Computed values

| compound | space group | case | method | remark | result | experiment |
|---|---|---|---|---|---|---|
| Rh3B | Cmcm | (023) surface | r2SCAN | - | E_vac − E_F 5.15 eV | - |
| hexagonal Ba₃ZnSb₂O₉ | P6₃/mmc, #194 | - | r2SCAN | - | average volume per atom 14.4 Å³/atom | volume = 14.29 Å³/atom (diffraction) |
| Ho2TeS2 | Immm | (011) surface | r2SCAN | - | E_surf 0.42 J m-2 | - |
| Ca24Hf3IrO32 | Pm-3m | - | r2SCAN | - | ΔE_f -3.20 eV/atom | - |
| MnFeB2 | Pmc21 | - | r2SCAN | - | area-averaged γ of the equilibrium crystal shape (ECS) 2.44 J m-2; percentage of total facet area from the dominant form in the equilibrium morphology 32 %; flatness of the crystal's equilibrium form 1.07; Wulff shape elongation 1.071; Wulff shape sphericity Ψ 0.93; 5 nm particle formation energy -0.206 eV/atom | - |
| monoclinic BiSbTe₃ | P2/m, #10 | - | HSE06 | - | computed band-gap energy 0.63 eV | - |
| tetragonal CuSc₅Se₄ | I4/m, #87 | - | r2SCAN+rVV10 | - | average volume per atom 19.9 Å³/atom | - |
| cubic YTa₃N₆ | Ia3̄, #206 | - | PBEsol | - | average volume per atom 12.2 Å³/atom | - |
| monoclinic Zr₂Nb₂C₃ | C2/m, #12 | - | r2SCAN | - | ρ_calc 6.95 g/cm^3; signed distance to the hull of all other phases (positive above) -8 meV/atom; cohesive energy 7.55 eV/atom; density of states at the Fermi energy 0.30 per eV per atom | - |
| Mg16Hf7TcO32 | C2/m | - | r2SCAN | - | B_0 144 GPa | - |
| Ti8N5 | P-4m2 | - | RPBE | −3.06 eV on another face | energy of oxygen adsorption with the revised Perdew–Burke–Ernzerhof (RPBE) functional -2.80 eV | - |
| CaLaPt | Pnma | - | r2SCAN | - | net magnetic moment μ 0.00 μB per atom | - |